Calculated properties

At the r²SCAN level, orthorhombic MoVTi₂N₂ in Imm2, no. 44 shows a theoretical band gap E_g of 0.0 eV.

At the optB88-vdW level, Pt2S2SeTe in Cm shows a theoretical band gap E_g of 0.0 eV.

Experiment gives SnTe (Fm-3m) a band gap of 0.18 eV (NaCl type, at L). At the HSE level, rocksalt stannous telluride shows a theoretical band gap E_g of 0.2 eV.

According to HSE06@PBE, orthorhombic TaBiPb₂O₆ in Pmm2, no. 25 (at p = 1.5 GPa) has a theoretical band gap E_g of 2.4 eV.

According to GGA-PBEsol, monoclinic ZrCu in Cm, no. 8 (+1.5% equibiaxial strain in (001)) has a theoretical band gap E_g of 0.0 eV.

According to GGA-PBE, tetragonal SnNbBa₂O₆ in P4/mmm, no. 123 (+0.75% equibiaxial strain in (001)) has a theoretical band gap E_g of 0.0 eV.

According to rSCAN, W2Mo3 in R-3m has a theoretical band gap E_g of 0.0 eV.

Experimentally, In0.8Ga0.2As (alloy, zinc blende, F-43m) has a band gap of 0.56 eV (film, 77 K, photoluminescence). According to HSE, tetragonal ordered In₀.₈Ga₀.₂As in I4̄m2, no. 119 has a theoretical band gap E_g of 0.2 eV.